DFT-PBE run on TaVC2 [P-6m2] finished: average DOS within approximately ±0.2 eV of the Fermi level = 0.578 states/eV per atom, average Fermi velocity = 4.401 10⁵ m/s
DFT (LDA) run on LiIrGa₂ [No. 225], external pressure of 6 GPa finished: average DOS within approximately ±0.2 eV of the Fermi level = 0.356 states/eV per atom, average Fermi velocity = 8.572 10⁵ m/s
DFT-PBEsol run on yttrium diboride (YB₂) [No. 139], lattice parameters set to YC₂ values finished: average DOS within approximately ±0.2 eV of the Fermi level = 0.441 states/eV per atom, average Fermi velocity = 6.175 10⁵ m/s, direction-averaged ω_p = 6.071 eV, Drude ħω_p (ab-plane component) = 4.724 eV, free-carrier plasma energy in the c direction = 8.119 eV, directionally averaged resistivity–mean free path product = 9.118 10⁻¹⁶ Ω m²
DFT-PBEsol run on molybdenum (Mo) finished: average DOS within approximately ±0.2 eV of the Fermi level = 0.621 states/eV per atom, average Fermi velocity = 8.056 10⁵ m/s, direction-averaged ω_p = 8.841 eV, directionally averaged resistivity–mean free path product = 5.856 10⁻¹⁶ Ω m²; vs lab value: plasma energy = 5.78 eV (from infrared Drude fit, optical); Mo (Im-3m): product of resistivity and mean free path = 6.2 10⁻¹⁶ Ω m² (film, 295 K, by Fuchs' model, Fuchs-Sondheimer fit of resistivity against thickness)
DFT-PBE run on Au [Fm-3m] finished: average DOS within approximately ±0.2 eV of the Fermi level = 0.280 states/eV per atom, average Fermi velocity = 13.56 10⁵ m/s, direction-averaged ω_p = 8.991 eV, directionally averaged resistivity–mean free path product = 8.371 10⁻¹⁶ Ω m²; vs lab value: plasma energy = 8.6 eV (Drude fit to optical data)
DFT-PBE run on nickeline (NiAs) [P63/mmc] finished: average DOS within approximately ±0.2 eV of the Fermi level = 0.543 states/eV per atom, average Fermi velocity = 5.794 10⁵ m/s
DFT-PBE run on zirconium (Zr) [No. 225] finished: average DOS within approximately ±0.2 eV of the Fermi level = 1.520 states/eV per atom, average Fermi velocity = 4.770 10⁵ m/s, direction-averaged ω_p = 6.536 eV, directionally averaged resistivity–mean free path product = 5.919 10⁻¹⁶ Ω m²
DFT-PBEsol run on AlWCO [No. 156] finished: average DOS within approximately ±0.2 eV of the Fermi level = 0.428 states/eV per atom, average Fermi velocity = 3.306 10⁵ m/s, direction-averaged ω_p = 3.540 eV, Drude ħω_p (ab-plane component) = 3.829 eV, free-carrier plasma energy in the c direction = 2.875 eV, directionally averaged resistivity–mean free path product = 14.55 10⁻¹⁶ Ω m²